Relaxed structures from a DFT study of interstitial Pd in SrBi2Ta2O9 (Cmc21)

They can include metastable forms and reference structures, such as a clean host or a free molecule. Learned potentials proposed many of the starting structures, and made any amorphous part.

A periodic cell (Bi16O72PdSr8Ta16, charge +3, net moment 1 μB), relaxed in HSE06:
113
Lattice="0 0 -11.1166 0 11.1055 -5.5583 12.5713 -2.7764 0" pbc="T T T"
O 10.454 8.349 -15.489
O 1.713 8.335 -15.429
O 6.272 8.486 -15.198
O 12.565 3.927 -14.086
O 8.64 4.541 -14.099
O 3.938 7.305 -14.127
Ta 10.491 4.169 -14.003
Ta 2.106 6.95 -14.012
Sr 12.548 6.93 -14.022
Bi 5.127 9.729 -13.697
Bi 5.094 4.046 -13.553
Bi 7.63 6.698 -13.554
O 10.497 2.724 -12.693
O 2.112 5.516 -12.663
O 10.502 8.285 -12.7
O 1.773 2.74 -12.649
O 10.872 5.53 -12.648
O 1.692 8.286 -12.644
O 6.361 8.316 -12.526
O 6.329 5.459 -12.411
O 6.245 2.696 -12.29
O 8.624 6.575 -11.364
O 3.95 9.398 -11.409
O 8.626 1.016 -11.327
Ta 1.972 4.08 -11.303
O 0.04 4.424 -11.264
Ta 2.044 9.696 -11.268
O 0.025 9.919 -11.262
Sr 12.539 -1.45 -11.244
Ta 10.453 1.366 -11.226
Sr 12.542 4.181 -11.249
Ta 10.446 6.926 -11.231
O 3.955 3.903 -11.074
Bi 5.064 7.565 -11.078
Bi 7.583 -1.221 -10.738
Bi 5.02 1.616 -10.663
Bi 7.456 4.33 -10.726
O 2.155 0.036 -9.904
O 10.895 0.013 -9.888
O 1.668 2.749 -9.894
O 10.483 2.798 -9.918
O 10.855 5.57 -9.874
O 1.787 8.325 -9.875
O 10.485 8.364 -9.915
O 2.144 5.489 -9.838
Pd 4.133 5.395 -9.698
O 6.253 8.541 -9.662
O 6.309 0.098 -9.572
O 6.153 5.626 -9.632
O 6.284 2.855 -9.494
O 8.656 -0.991 -8.589
O 8.618 4.519 -8.555
O 0.022 6.7 -8.594
Ta 10.49 -1.384 -8.462
O 0.004 1.125 -8.541
Sr 12.545 1.401 -8.454
O 3.925 1.799 -8.481
Ta 10.438 4.185 -8.468
O 3.921 7.025 -8.521
Sr 12.54 6.971 -8.46
Ta 2.036 1.415 -8.439
Ta 1.975 6.992 -8.384
Bi 7.641 1.178 -7.919
Bi 7.464 6.689 -7.916
Bi 5.065 9.561 -7.881
Bi 5.027 3.747 -7.733
O 2.063 -0.044 -7.147
O 10.888 -0.032 -7.102
O 10.518 2.735 -7.15
O 1.651 2.754 -7.095
O 1.979 5.527 -7.089
O 10.904 5.511 -7.106
O 1.696 8.321 -7.087
O 10.521 8.292 -7.146
O 6.358 -0.123 -6.823
O 6.267 5.344 -6.779
O 6.269 8.18 -6.814
O 6.357 2.584 -6.666
O 8.632 6.56 -5.877
O 8.654 1.01 -5.801
O 3.906 3.757 -5.848
O 3.929 9.321 -5.798
Sr 12.544 -1.418 -5.668
Ta 10.499 1.38 -5.678
O 12.568 1.607 -5.685
Ta 2.032 4.153 -5.66
Ta 10.473 6.914 -5.693
O 0.012 9.931 -5.707
Sr 12.545 4.16 -5.632
Ta 2.09 9.731 -5.635
Bi 7.642 -1.133 -5.132
Bi 7.548 4.318 -5.142
Bi 4.993 7.141 -5.136
Bi 5.027 1.483 -5.048
O 2.113 0.016 -4.375
O 10.466 2.803 -4.358
O 10.868 0.012 -4.323
O 1.715 2.78 -4.312
O 2.112 5.553 -4.326
O 10.837 5.567 -4.322
O 6.359 0.157 -3.986
O 6.249 2.927 -3.962
O 6.291 5.655 -4.005
O 8.657 -0.977 -2.984
O 0.024 1.17 -2.96
O 3.946 1.698 -3.02
Ta 10.492 -1.366 -2.891
Ta 2.098 1.34 -2.936
Sr 12.551 1.395 -2.93
Bi 7.549 1.232 -2.324
O 2.082 -0.051 -1.582
O 10.906 -0.014 -1.526
O 6.297 -0.128 -1.228

A periodic cell (Bi16O72PdSr8Ta16, charge +2), relaxed in HSE06 with forces of up to 0.12 eV/Å left:
113
Lattice="0 0 -11.1166 0 11.1055 -5.5583 12.5713 -2.7764 0" pbc="T T T"
O 10.462 8.354 -15.507
O 1.706 8.339 -15.423
O 6.293 8.475 -15.206
O 12.559 3.937 -14.07
O 8.641 4.535 -14.087
O 3.94 7.261 -14.139
Ta 10.489 4.167 -13.993
Ta 2.111 6.943 -14.012
Sr 12.555 6.93 -14.012
Bi 5.175 9.755 -13.721
Bi 5.103 4.074 -13.546
Bi 7.639 6.727 -13.519
O 10.482 2.705 -12.706
O 2.101 5.488 -12.693
O 10.482 8.266 -12.718
O 1.732 2.72 -12.645
O 10.868 5.517 -12.637
O 1.713 8.275 -12.631
O 6.407 8.367 -12.527
O 6.332 5.47 -12.408
O 6.263 2.72 -12.292
O 8.621 6.592 -11.369
O 8.629 1.01 -11.315
Ta 1.977 4.072 -11.305
O 0.022 4.41 -11.292
O 3.943 9.449 -11.346
Ta 2.048 9.695 -11.259
O 0.002 9.916 -11.273
Sr 12.542 -1.461 -11.233
Ta 10.463 1.363 -11.22
Sr 12.549 4.172 -11.236
Ta 10.451 6.926 -11.226
O 3.941 3.864 -11.122
Bi 5.077 7.605 -11.066
Bi 7.626 -1.22 -10.725
Bi 5.02 1.602 -10.66
Bi 7.431 4.311 -10.709
O 2.081 0.029 -9.928
O 10.9 0.019 -9.884
O 1.662 2.756 -9.883
O 10.488 2.806 -9.93
O 2.082 5.511 -9.888
O 10.843 5.568 -9.865
O 1.747 8.34 -9.866
O 10.473 8.373 -9.932
Pd 4.069 5.402 -9.784
O 6.315 0.061 -9.567
O 6.115 5.563 -9.603
O 6.289 8.567 -9.64
O 6.312 2.793 -9.501
O 8.66 -1.006 -8.625
O 0.016 6.69 -8.57
O 3.909 7.052 -8.595
O 12.556 -1.647 -8.535
Ta 10.498 -1.39 -8.458
O 3.927 1.669 -8.547
Ta 10.434 4.176 -8.461
O 8.609 4.495 -8.531
Sr 12.543 6.956 -8.454
Ta 2.062 1.398 -8.446
Sr 12.557 1.389 -8.438
Ta 1.99 6.974 -8.393
Bi 7.63 1.24 -7.903
Bi 7.465 6.7 -7.917
Bi 5.091 9.586 -7.894
Bi 5.042 3.825 -7.697
O 2.029 -0.063 -7.16
O 10.502 2.716 -7.164
O 10.499 8.277 -7.163
O 10.871 -0.046 -7.095
O 1.701 2.741 -7.089
O 2.029 5.5 -7.112
O 10.892 5.496 -7.101
O 1.705 8.296 -7.08
O 6.346 -0.075 -6.826
O 6.269 8.186 -6.826
O 6.274 5.399 -6.726
O 6.408 2.623 -6.63
O 8.63 6.572 -5.89
O 8.658 1.025 -5.791
O 3.932 9.356 -5.788
Sr 12.553 -1.423 -5.673
Ta 10.51 1.381 -5.673
O 12.563 1.602 -5.725
O 3.92 3.776 -5.714
Ta 10.479 6.911 -5.691
O 12.562 7.138 -5.74
Ta 2.061 4.143 -5.65
Sr 12.547 4.154 -5.63
Ta 2.095 9.716 -5.648
Bi 7.667 -1.107 -5.122
Bi 5.049 1.51 -5.057
Bi 7.564 4.326 -5.129
Bi 5.025 7.119 -5.136
O 2.073 0.036 -4.387
O 10.483 2.81 -4.365
O 10.88 0.017 -4.321
O 1.676 2.786 -4.3
O 2.059 5.569 -4.345
O 10.83 5.568 -4.315
O 6.366 0.174 -3.981
O 6.292 5.653 -3.991
O 6.27 2.929 -3.939
O 8.662 -0.971 -3.006
O 0.001 1.15 -2.962
O 3.932 1.69 -3.027
Ta 10.5 -1.371 -2.888
Ta 2.09 1.343 -2.936
Sr 12.548 1.402 -2.922
Bi 7.552 1.265 -2.32
O 2.069 -0.068 -1.6
O 10.896 -0.028 -1.521
O 6.315 -0.113 -1.234

A periodic cell (Bi16O72PdSr8Ta16, charge +1, net moment 1 μB), relaxed in HSE06:
113
Lattice="0 0 -11.1166 0 11.1055 -5.5583 12.5713 -2.7764 0" pbc="T T T"
O 10.461 8.382 -15.486
O 1.665 8.36 -15.43
O 6.25 8.43 -15.094
O 12.557 3.939 -14.113
O 8.624 4.524 -14.125
Ta 1.982 7.001 -14.053
O 3.898 7.372 -14.065
Ta 10.447 4.177 -13.998
Sr 12.536 6.97 -13.994
Bi 5.019 9.485 -13.463
Bi 7.51 6.761 -13.44
O 10.474 2.715 -12.716
O 1.937 5.543 -12.675
O 10.474 8.263 -12.715
O 1.688 2.742 -12.639
O 10.874 5.504 -12.636
O 1.659 8.315 -12.644
Pd 4.075 5.774 -12.546
O 6.305 2.544 -12.39
O 6.268 5.42 -12.374
O 6.291 8.254 -12.307
O 8.651 0.973 -11.35
O 12.537 1.601 -11.285
O 3.887 3.821 -11.288
O 8.634 6.571 -11.343
O 12.556 7.177 -11.293
O 3.919 9.396 -11.315
Sr 12.547 -1.408 -11.209
Ta 10.49 1.376 -11.211
Ta 2.041 4.117 -11.182
Sr 12.559 4.142 -11.206
Ta 10.479 6.924 -11.223
Ta 2.063 9.702 -11.216
Bi 5.053 1.553 -10.664
Bi 7.48 4.395 -10.739
Bi 7.561 -1.251 -10.638
Bi 5.018 7.265 -10.478
O 2.06 0.04 -9.921
O 1.651 2.791 -9.851
O 10.467 2.821 -9.926
O 2.045 5.582 -9.898
O 10.87 5.575 -9.862
O 1.694 8.345 -9.864
O 10.473 8.37 -9.931
O 10.864 0.025 -9.85
O 6.328 0.127 -9.551
O 6.256 2.927 -9.598
O 6.286 5.699 -9.525
O 6.372 8.487 -9.427
O 3.912 1.75 -8.575
O 8.624 4.544 -8.561
O 12.558 -1.633 -8.509
O 8.637 -1.007 -8.523
O 12.56 3.935 -8.507
O 3.904 7.312 -8.507
Ta 10.491 -1.375 -8.43
Ta 2.076 1.388 -8.427
Sr 12.552 1.404 -8.415
Ta 10.448 4.183 -8.448
Ta 2.039 6.947 -8.427
Sr 12.551 6.945 -8.443
Bi 7.618 1.19 -7.944
Bi 5.038 3.989 -7.929
Bi 7.558 6.766 -7.91
Bi 5.053 9.575 -7.827
O 10.466 2.719 -7.158
O 10.464 8.266 -7.155
O 2.079 -0.046 -7.14
O 10.89 -0.043 -7.075
O 1.687 2.744 -7.075
O 2.061 5.51 -7.129
O 10.857 5.514 -7.079
O 1.666 8.301 -7.073
O 6.281 2.618 -6.857
O 6.316 -0.068 -6.756
O 6.308 5.418 -6.785
O 6.257 8.16 -6.726
O 8.661 0.973 -5.81
O 3.928 3.819 -5.802
O 8.637 6.553 -5.765
O 3.912 9.379 -5.783
Sr 12.567 -1.403 -5.658
Ta 10.499 1.378 -5.659
O 12.559 1.627 -5.727
Ta 2.107 4.15 -5.666
Sr 12.532 4.149 -5.685
Ta 10.483 6.93 -5.658
O 12.548 7.179 -5.736
Ta 2.073 9.732 -5.688
Bi 5.171 1.377 -5.362
Bi 7.61 4.391 -5.191
Bi 5.064 7.068 -5.156
Bi 7.625 -1.223 -5.118
O 2.051 0.041 -4.358
O 10.462 2.822 -4.369
O 10.882 0.025 -4.3
O 1.699 2.804 -4.29
O 2.105 5.59 -4.341
O 10.861 5.58 -4.3
O 6.381 2.769 -4.164
O 6.32 5.644 -4.053
O 6.341 0.088 -4.033
O 12.562 -1.629 -2.952
O 8.658 -1.023 -3.018
O 3.936 1.698 -2.96
Ta 10.51 -1.386 -2.88
Ta 2.073 1.402 -2.9
Sr 12.557 1.399 -2.883
Bi 5.103 3.579 -2.663
Bi 7.656 1.104 -2.332
O 2.064 -0.051 -1.592
O 10.873 -0.043 -1.522
O 6.37 -0.19 -1.207

A periodic cell (Bi16O72PdSr8Ta16), relaxed in HSE06 with forces of up to 0.14 eV/Å left:
113
Lattice="0 0 -11.1166 0 11.1055 -5.5583 12.5713 -2.7764 0" pbc="T T T"
O 10.494 8.393 -15.528
O 1.702 8.371 -15.425
O 6.291 8.446 -15.148
O 8.68 4.541 -14.153
O 0.016 6.715 -14.079
O 3.94 7.302 -14.148
Ta 10.512 4.182 -14.011
Ta 2.109 6.964 -14.013
Sr 0.016 9.727 -14.002
Bi 5.122 9.593 -13.552
Bi 5.072 3.971 -13.548
Bi 7.595 6.757 -13.511
O 10.472 2.703 -12.738
O 2.105 5.499 -12.724
O 10.489 8.255 -12.747
O 10.901 5.501 -12.642
O 1.719 8.294 -12.64
O 6.397 5.394 -12.456
O 6.323 8.24 -12.398
O 6.278 2.63 -12.341
O 3.729 3.425 -11.648
O 8.667 6.529 -11.391
O 8.656 0.995 -11.309
Ta 1.994 4.145 -11.262
O -0.001 4.413 -11.331
O 12.564 7.177 -11.312
O 3.935 9.423 -11.323
Sr 12.559 -1.426 -11.213
Ta 10.482 1.374 -11.231
Sr 0.011 6.946 -11.219
Ta 10.493 6.931 -11.234
Ta 2.074 9.728 -11.234
Bi 5.006 7.398 -10.755
Bi 7.614 -1.254 -10.693
Bi 5.142 1.513 -10.695
Bi 7.521 4.388 -10.721
Pd 4.623 4.7 -10.336
O 10.501 2.839 -9.954
O 10.426 8.392 -9.974
O 10.909 0.048 -9.866
O 2.092 0.058 -9.947
O 1.674 2.811 -9.863
O 2.019 5.608 -9.942
O 10.89 5.594 -9.863
O 1.686 8.371 -9.882
O 6.36 5.801 -9.616
O 6.3 8.567 -9.55
O 6.358 0.035 -9.527
O 6.422 2.74 -9.456
O 8.675 -1.045 -8.608
O 8.664 4.566 -8.55
O 3.912 7.42 -8.597
O 12.57 -1.634 -8.531
Ta 10.515 -1.382 -8.454
Ta 2.091 1.403 -8.461
O 3.937 1.722 -8.498
Ta 10.49 4.18 -8.453
O 0.011 6.72 -8.493
Ta 2.097 6.954 -8.461
Sr 0.008 4.193 -8.438
Sr 0.013 9.71 -8.438
Bi 7.579 1.22 -7.944
Bi 7.554 6.733 -7.901
Bi 5.05 9.549 -7.882
Bi 4.994 3.849 -7.764
O 2.058 -0.054 -7.173
O 10.463 2.704 -7.184
O 2.165 5.499 -7.172
O 10.47 8.26 -7.187
O 10.88 -0.045 -7.083
O 1.698 2.745 -7.094
O 10.887 5.505 -7.077
O 1.703 8.292 -7.082
O 6.337 -0.118 -6.789
O 6.318 5.397 -6.786
O 6.268 8.185 -6.785
O 6.342 2.598 -6.689
O 0.022 4.426 -5.792
O 8.659 6.557 -5.789
O 3.934 9.367 -5.78
O 0.003 9.949 -5.76
O 8.671 1.015 -5.72
Sr 0.005 1.37 -5.676
Ta 10.498 1.383 -5.675
O 3.919 3.754 -5.73
Ta 2.067 4.159 -5.671
Sr 0.014 6.946 -5.663
Ta 10.501 6.926 -5.678
Ta 2.096 9.711 -5.681
Bi 7.584 4.343 -5.152
Bi 7.624 -1.143 -5.118
Bi 5.06 1.518 -5.101
Bi 5.049 7.107 -5.147
O 2.064 0.064 -4.394
O 10.531 2.833 -4.393
O 2.086 5.605 -4.386
O 10.921 0.04 -4.316
O 1.652 2.816 -4.316
O 10.898 5.597 -4.305
O 6.335 5.685 -4.054
O 6.36 0.171 -3.98
O 6.295 2.904 -3.987
O 12.54 -1.681 -3.017
O 8.673 -0.971 -3.025
O 3.893 1.767 -3.036
Ta 10.517 -1.381 -2.9
Ta 2.059 1.415 -2.896
Sr 12.549 1.428 -2.909
Bi 7.587 1.209 -2.346
O 2.084 -0.047 -1.613
O 1.526 2.721 -1.57
O 10.886 -0.049 -1.523
O 6.352 -0.122 -1.189

A periodic cell (Bi16O72PdSr8Ta16, charge +4, net moment 2 μB), relaxed in HSE06:
113
Lattice="0 0 -11.1166 0 11.1055 -5.5583 12.5713 -2.7764 0" pbc="T T T"
O 10.414 8.459 -15.539
O 1.695 8.382 -15.426
O 6.294 8.39 -15.073
O 3.929 7.335 -14.153
O 8.616 4.508 -14.085
O 0.005 6.748 -14.1
Ta 10.467 4.191 -14.035
Ta 2.086 6.975 -13.996
Sr 0.014 9.723 -14.017
Bi 7.44 6.692 -13.462
Bi 5.085 9.547 -13.533
O 10.481 2.714 -12.752
O 10.419 8.259 -12.78
O 2.079 5.532 -12.71
O 1.77 2.777 -12.642
O 10.82 5.489 -12.621
O 1.714 8.327 -12.63
O 6.079 2.753 -12.393
O 6.001 5.484 -12.436
O 6.268 8.24 -12.299
O 8.671 1.01 -11.374
Ta 10.516 1.343 -11.271
O 0.026 4.424 -11.276
O 8.642 6.505 -11.314
Ta 10.549 7.054 -11.279
O 12.501 7.179 -11.28
Sr 0.051 1.397 -11.22
O 3.949 3.89 -11.247
Ta 2.087 4.19 -11.206
Sr 0.02 6.947 -11.245
O 3.941 9.383 -11.236
Ta 2.105 9.724 -11.219
Pd 6.05 4.151 -10.976
Bi 8.793 4.407 -10.761
Bi 7.553 -1.271 -10.672
Bi 4.895 7.284 -10.729
Bi 4.894 1.275 -10.609
O 10.407 2.925 -10.045
O 10.432 8.441 -9.965
O 2.093 0.059 -9.94
O 1.712 2.819 -9.857
O 10.736 5.54 -9.944
O 2.087 5.649 -9.923
O 1.654 8.385 -9.869
O 10.893 0.101 -9.834
O 6.118 2.757 -9.629
O 6.261 8.409 -9.555
O 6.229 -0.007 -9.51
O 5.903 5.442 -9.53
O 8.691 4.514 -8.659
O 12.548 -1.634 -8.551
O 8.649 -0.952 -8.563
O 12.525 3.949 -8.578
Ta 10.5 -1.319 -8.458
O 3.924 1.674 -8.537
O 3.908 7.414 -8.522
Ta 2.054 1.406 -8.44
Sr 0.048 4.182 -8.438
Ta 2.101 7.002 -8.449
Sr 0.01 9.786 -8.437
Ta 10.61 4.176 -8.328
Bi 7.639 1.151 -7.87
Bi 5.089 3.928 -7.859
Bi 5.036 9.523 -7.887
Bi 7.539 6.761 -7.801
O 10.487 2.669 -7.212
O 2.032 5.557 -7.168
O 10.492 8.266 -7.215
O 10.908 -0.053 -7.058
O 2.024 -0.045 -7.133
O 1.689 2.754 -7.095
O 10.893 5.517 -7.055
O 1.632 8.326 -7.087
O 6.34 -0.141 -6.751
O 6.334 2.622 -6.769
O 6.301 5.38 -6.766
O 6.304 8.22 -6.735
O 3.935 3.864 -5.941
O 8.636 6.627 -5.897
O 8.666 1.023 -5.844
O 3.927 9.369 -5.775
Ta 2.066 4.193 -5.69
O 0.017 4.415 -5.749
O 12.531 7.209 -5.72
Ta 2.083 9.711 -5.674
Sr 0.055 1.425 -5.638
Ta 10.505 1.365 -5.644
Sr 0.036 6.951 -5.594
Ta 10.498 6.998 -5.644
Bi 5.071 1.409 -5.2
Bi 7.527 -1.283 -5.142
Bi 7.523 4.28 -5.118
Bi 4.987 7.108 -5.094
O 2.031 0.059 -4.376
O 10.481 2.869 -4.432
O 2.122 5.616 -4.378
O 10.886 0.067 -4.285
O 1.752 2.849 -4.318
O 10.82 5.637 -4.296
O 6.208 2.875 -4.076
O 6.317 0.082 -4.006
O 6.242 5.605 -4.01
O 3.938 1.715 -3.076
O 0.004 1.205 -2.978
Ta 10.492 -1.355 -2.881
O 8.658 -0.903 -2.918
Ta 2.088 1.414 -2.891
Sr 0.046 4.205 -2.878
Bi 4.876 3.897 -2.666
Bi 7.566 1.133 -2.311
O 2.068 -0.031 -1.597
O 10.933 -0.032 -1.505
O 6.292 -0.1 -1.151

A periodic cell (Bi16O72PdSr8Ta16, charge +4), relaxed in DD-RSH-CAM:
113
Lattice="0 0 -11.1166 0 11.1055 -5.5583 12.5713 -2.7764 0" pbc="T T T"
O 1.712 8.33 -15.452
O 10.479 8.345 -15.491
O 6.225 8.532 -15.183
O 8.653 4.517 -14.165
O 3.91 7.303 -14.153
O 12.567 3.943 -14.107
Ta 10.509 4.167 -14.021
Sr 12.535 6.924 -14.043
Ta 2.083 6.95 -14.019
Bi 5.133 9.728 -13.66
Bi 7.586 6.708 -13.505
Bi 5.08 3.983 -13.44
O 10.524 2.737 -12.7
O 1.788 2.779 -12.682
O 10.863 5.534 -12.673
O 1.698 8.315 -12.674
O 10.526 8.295 -12.703
O 2.085 5.548 -12.639
O 6.256 8.236 -12.525
O 6.381 5.37 -12.427
O 6.207 2.613 -12.234
O 3.94 9.442 -11.42
Sr 12.535 -1.449 -11.271
O 8.661 1 -11.349
Ta 1.973 4.084 -11.304
Sr 12.547 4.188 -11.268
O 0.048 4.421 -11.262
O 8.639 6.538 -11.347
Ta 2.023 9.716 -11.282
O 0.029 9.907 -11.284
Ta 10.484 1.371 -11.235
Ta 10.461 6.927 -11.24
O 3.951 3.893 -11.044
Bi 4.963 7.621 -11.025
Bi 7.577 -1.216 -10.681
Bi 7.495 4.402 -10.671
Bi 5.013 1.614 -10.63
O 2.179 0.034 -9.878
O 10.904 0.007 -9.904
O 1.651 2.729 -9.93
O 10.51 2.788 -9.923
O 10.87 5.577 -9.899
O 1.824 8.308 -9.915
O 10.513 8.359 -9.921
O 2.179 5.435 -9.791
O 6.21 8.568 -9.677
O 6.329 0.136 -9.564
Pd 4.144 5.328 -9.633
O 6.13 5.612 -9.621
O 6.196 2.938 -9.425
O 0.026 6.737 -8.653
O 8.677 -0.991 -8.586
O 0.024 1.124 -8.551
O 8.663 4.533 -8.603
Ta 10.503 -1.383 -8.473
Sr 12.535 1.434 -8.488
O 3.902 1.997 -8.45
Ta 10.478 4.194 -8.482
O 3.907 6.941 -8.493
Sr 12.548 6.988 -8.472
Ta 1.983 1.441 -8.443
Ta 1.973 7.007 -8.394
Bi 7.415 6.669 -7.897
Bi 7.685 1.126 -7.848
Bi 5.035 9.526 -7.785
Bi 5.091 3.658 -7.747
O 10.578 2.75 -7.154
O 2.066 0.01 -7.129
O 10.908 -0.023 -7.127
O 1.595 2.783 -7.124
O 10.924 5.526 -7.126
O 1.863 5.584 -7.072
O 10.577 8.309 -7.149
O 1.705 8.357 -7.124
O 6.225 5.216 -6.895
O 6.419 -0.2 -6.827
O 6.227 8.117 -6.796
O 6.319 2.498 -6.661
O 3.883 3.854 -6.091
O 8.646 6.56 -5.925
O 8.689 1.004 -5.829
O 3.909 9.34 -5.813
Sr 12.546 -1.41 -5.669
Ta 10.521 1.381 -5.689
Ta 1.997 4.175 -5.697
Sr 12.547 4.17 -5.652
O 0.011 4.358 -5.656
Ta 10.473 6.914 -5.708
O 0.023 9.928 -5.695
Ta 2.064 9.746 -5.629
Bi 7.635 -1.164 -5.065
Bi 4.954 7.143 -5.056
Bi 5.037 1.456 -4.966
Bi 7.544 4.308 -5.035
O 2.07 -0.003 -4.352
O 1.798 2.777 -4.357
O 10.496 2.794 -4.368
O 10.868 0.011 -4.34
O 2.11 5.534 -4.323
O 10.838 5.567 -4.346
O 6.402 0.189 -3.991
O 6.32 5.714 -4.026
O 6.191 2.971 -3.935
O 8.68 -0.977 -2.981
O 0.036 1.218 -2.987
O 3.95 1.644 -2.999
Ta 10.514 -1.361 -2.899
Ta 2.091 1.345 -2.939
Sr 12.565 1.391 -2.949
Bi 7.567 1.186 -2.248
O 2.041 -0.008 -1.556
O 10.92 -0.002 -1.547
O 6.315 -0.18 -1.209

A periodic cell (Bi16O72PdSr8Ta16, charge +3, net moment 1 μB), relaxed in DD-RSH-CAM with forces of up to 0.13 eV/Å left:
113
Lattice="0 0 -11.1166 0 11.1055 -5.5583 12.5713 -2.7764 0" pbc="T T T"
O 1.705 8.326 -15.452
O 10.488 8.337 -15.494
O 6.24 8.53 -15.192
O 3.907 7.269 -14.163
O 12.563 3.947 -14.097
O 8.663 4.547 -14.119
Ta 10.504 4.17 -14.011
Ta 2.08 6.945 -14.021
Sr 12.547 6.933 -14.038
Bi 5.154 9.749 -13.688
Bi 5.096 4.02 -13.476
Bi 7.626 6.683 -13.477
O 10.525 2.733 -12.696
O 1.768 2.759 -12.672
O 2.072 5.528 -12.662
O 10.877 5.534 -12.663
O 1.699 8.3 -12.664
O 10.533 8.292 -12.702
O 6.278 8.268 -12.531
O 6.373 5.387 -12.409
O 6.218 2.644 -12.282
O 8.649 6.585 -11.372
O 3.928 9.426 -11.388
Sr 12.541 -1.454 -11.254
O 8.657 1.009 -11.334
Ta 1.972 4.077 -11.311
Sr 12.546 4.175 -11.261
O 0.044 4.413 -11.263
Ta 2.014 9.704 -11.275
O 0.025 9.902 -11.277
Ta 10.481 1.367 -11.232
Ta 10.464 6.926 -11.238
O 3.948 3.914 -11.084
Bi 5.008 7.646 -11.032
Bi 7.608 -1.211 -10.675
Bi 5.013 1.604 -10.611
Bi 7.453 4.322 -10.647
O 2.106 0.014 -9.896
O 10.905 0.008 -9.905
O 1.67 2.741 -9.916
O 10.513 2.787 -9.922
O 10.863 5.566 -9.89
O 1.782 8.315 -9.897
O 10.522 8.355 -9.919
O 2.161 5.477 -9.844
Pd 4.134 5.395 -9.718
O 6.224 8.601 -9.679
O 6.32 0.097 -9.556
O 6.136 5.59 -9.603
O 6.258 2.857 -9.489
O 8.683 -1 -8.62
O 0.003 1.138 -8.552
O 8.648 4.497 -8.572
O 0.03 6.706 -8.621
Ta 10.514 -1.386 -8.469
Sr 12.548 1.404 -8.469
O 3.906 1.798 -8.512
Ta 10.465 4.182 -8.478
O 3.906 6.997 -8.546
Sr 12.542 6.977 -8.47
Ta 2.028 1.417 -8.447
Ta 1.973 6.991 -8.395
Bi 7.644 1.191 -7.86
Bi 7.45 6.683 -7.858
Bi 5.055 9.551 -7.791
Bi 5.028 3.762 -7.712
O 10.562 2.745 -7.153
O 2.033 -0.02 -7.134
O 10.889 -0.029 -7.12
O 1.648 2.764 -7.12
O 1.945 5.542 -7.091
O 10.915 5.515 -7.125
O 1.698 8.329 -7.112
O 10.556 8.303 -7.149
O 6.397 -0.154 -6.837
O 6.284 5.308 -6.766
O 6.242 8.143 -6.802
O 6.322 2.566 -6.678
O 3.886 3.776 -5.874
O 8.654 6.571 -5.913
O 8.678 1.028 -5.831
O 3.908 9.359 -5.817
Sr 12.543 -1.413 -5.682
Ta 10.52 1.384 -5.687
O 12.567 1.582 -5.697
Ta 2.021 4.153 -5.674
Ta 10.492 6.913 -5.702
O 0.007 9.916 -5.725
Sr 12.545 4.152 -5.647
Ta 2.066 9.73 -5.643
Bi 7.648 -1.117 -5.07
Bi 7.533 4.329 -5.088
Bi 4.999 7.123 -5.058
Bi 5.031 1.499 -4.998
O 2.059 0.002 -4.361
O 10.499 2.795 -4.36
O 10.867 0.01 -4.339
O 1.715 2.773 -4.335
O 2.063 5.537 -4.329
O 10.843 5.562 -4.342
O 6.408 0.22 -3.991
O 6.204 2.977 -3.957
O 6.321 5.7 -4
O 8.682 -0.989 -3.003
O 0.019 1.193 -2.973
O 3.923 1.67 -3.034
Ta 10.515 -1.368 -2.898
Ta 2.078 1.341 -2.943
Sr 12.552 1.399 -2.946
Bi 7.55 1.225 -2.261
O 2.039 -0.027 -1.572
O 10.913 -0.007 -1.543
O 6.33 -0.159 -1.217
